First-principles data

We ran PBEsol on HfZrTiTe₆ (space group P3m1) (remark: doubtful: it includes the strain energy of another functional's geometry) and found that its heat of formation is -0.8 eV per atom. We ran r2SCAN on V₃Rh₅ (space group Amm2) and found that its heat of formation is -0.4 eV per atom. When Mo2S3Se (space group P3m1) is calculated with rev-vdW-DF2, the heat of formation is -1.0 eV per atom. We ran PBEsol+D3 on CsKBrI (space group R3m) and found that its heat of formation is -2.2 eV per atom. We ran r2SCAN on Ag₂HgSnS₃Te (space group Cm) and found that its heat of formation is -0.3 eV per atom. We ran r2SCAN on ZnAl2SnAs4 (space group I-42m) and found that its heat of formation is -0.4 eV per atom. We ran WC on Ga₃Al₃P₄As₂ (space group P3m1) and found that its heat of formation is -0.4 eV per atom. When WTaN2 (space group P3m1) is calculated with HSE06, the heat of formation is -0.3 eV per atom. We ran PET-OMAD-S+D3(BJ) (machine-learned potential) on Ga₂TeSe₂ (space group Cm) and found that its heat of formation is -0.3 eV per atom. We ran TM on GaBr₂ (space group C2/m) (remark: doubtful: it includes the strain energy of another functional's geometry) and found that its heat of formation is -0.9 eV per atom. When LaLuO3 (space group P-6m2) is calculated with r2SCAN, the heat of formation is -3.5 eV per atom. When Ca₃GeO (space group Imma) is calculated with SCAN (remark: doubtful: it includes the strain energy of another functional's geometry), the heat of formation is -1.7 eV per atom. When Ti₄Rh₃Au₅ (space group C2/m) is calculated with LDA, the heat of formation is -0.5 eV per atom. When MnGa2In6 (space group P-62m) is calculated with LDA (remark: doubtful: it includes the strain energy of another functional's geometry), the heat of formation is 0.1 eV per atom. When Sc₃Ru₂Si (space group P4/mmm) is calculated with r²SCAN+D3(BJ), the heat of formation is -0.7 eV per atom. We ran optPBE-vdW on Sc₂In₂N (space group R3̄m) and found that its heat of formation is -1.0 eV per atom. We ran r2SCAN on SrBaAgBi (space group F4̄3m) and found that its heat of formation is -0.8 eV per atom. We ran PBEsol on Zr₂PtS₃Se₃ (space group P3m1) (remark: doubtful: it includes the strain energy of another functional's geometry) and found that its heat of formation is -1.1 eV per atom. When Ti₂Ru₂C₃ (space group C2/m) is calculated with MACE-MPA-0 (machine-learned potential), the heat of formation is -0.4 eV per atom. We ran PBEsol on Ba₃Zn₂P₄ (space group C2/m) and found that its heat of formation is -0.9 eV per atom. When CuScAl₄O₈ (space group R3m) is calculated with LDA, the heat of formation is -3.0 eV per atom. We ran PBEsol on CdGa₄Bi₄S (space group R3m) and found that its heat of formation is -0.1 eV per atom. When ScTiN (space group P-6m2) is calculated with LDA, the heat of formation is -1.4 eV per atom. When chalcopyrite MgSnAs₂ (space group I4̄2d) is calculated with LDA, the heat of formation is -0.3 eV per atom. We ran HSE06 on CaMg2La (space group Fm-3m) (remark: doubtful: it includes the strain energy of another functional's geometry) and found that its heat of formation is -0.1 eV per atom. When PtMo₂S₃Se₃ (space group P3m1) is calculated with SCAN+rVV10, the heat of formation is -0.5 eV per atom. We ran PET-MAD-S 1.6 (machine-learned potential) on BeCd2Te3 (space group P3m1) and found that its heat of formation is -0.5 eV per atom. We ran r2SCAN on BaPb2Br5Cl (space group Cm) and found that its heat of formation is -1.7 eV per atom. We ran PBEsol on TaPd₃ (space group Pmmn) and found that its heat of formation is -0.5 eV per atom. Experimentally, TaPd3 (I4/mmm) has a formation enthalpy of -144.4 kJ/mol, or -0.3742 eV/atom (direct synthesis calorimetry at 1473 K). When HgPO₂I (space group P2₁/m) is calculated with r²SCAN+D3(BJ), the heat of formation is -1.0 eV per atom. When PtAg₂Cu₃ (space group P6̄m2) is calculated with HSE06, the heat of formation is 0.0 eV per atom. When Nb₃V₂CN₄ (space group P3m1) is calculated with HSE06, the heat of formation is -1.0 eV per atom.